Calculated properties

Measurements on MnCo2Sn (Fm-3m) find a formation enthalpy of -62.41 kJ/mol, or -0.1617 eV/atom (powder, 298 K, high-temperature direct synthesis calorimetry). When MnCo2Sn [P4/mmm] is calculated with AM05 (remark: doubtful: it includes the strain energy of another functional's geometry), the heat of formation is -0.04 eV per atom.
When the (010) Y2NiGe6 surface [Amm2, orthorhombic] (4.0 Å film) is calculated with DFT-HSE06 (remark: doubtful: it includes the strain energy of another functional's geometry), the γ_surf is 1.07 J/m^2.
We ran optB86b-vdW on the Va_Rh^0 defect in YRhBC [P4/nmm, tetragonal] (32-atom cell, from the pure elements) (remark: doubtful: it includes the strain energy of another functional's geometry) and found that its formation energy E_f is 1.15 eV.
Experimentally, PuP (Fm-3m) has an ordered moment of 0.77 μB (NaCl type, for Pu, neutron diffraction). When rock-salt plutonium phosphide is calculated with DFT-r2SCAN, the maximum atom-resolved spin moment is 4.692 Bohr magnetons.
When the (100) InAl4As3Sb2 surface [Imm2, orthorhombic] (8.4 Å film) is calculated with PBEsol+D3, the ionization potential (IP) is 4.78 eV.
When Y substituting for Sc (5-fold site) in Sc3AlO6 [C2/m] (1 in 12) is calculated with HISS, the calculated largest spacing between adjacent energy levels near the Fermi level is 5.984 eV and the calculated energy separation between the highest filled and lowest empty states is 5.984 eV.
We ran SG4 on Sc4S3 [Cmmm, orthorhombic] and found that its D(E) averaged from about 0.4 eV below to about 0.4 eV above EF is 0.551 states/eV per atom.
We ran DFT-r2SCAN on the Va_Rh^0 defect (site 3 of 3) in La2Rh4AuAs3 [P-4m2, tetragonal] (30-atom cell, from the pure elements) and found that its formation energy E_f is -0.40 eV.
When the (010) Ti2Ni surface [Cmcm, orthorhombic] (8.6 Å film) is calculated with DFT-HSE06, the calculated band-gap energy is 0.00 eV.
When the (111) surface of Y6Al2N [Fm-3m] (11.0 Å film) is calculated with DFT-r2SCAN, the mean nearest-neighbour distance is 2.573 Å, the slab thickness between the outermost nuclei is 8.464 Å and the minimum distance between any two atoms is 2.333 Å.
We ran DFT-HSE06 on the (010) Fe2Pt3Al surface [Cmmm, orthorhombic] (5.8 Å film) and found that its net spin moment is 1.20 μB/atom.
We ran DFT-HSE06 on lunar caustic (AgNO3) [P21212, orthorhombic] and found that its calculated minimum vertical band gap is 4.235 eV.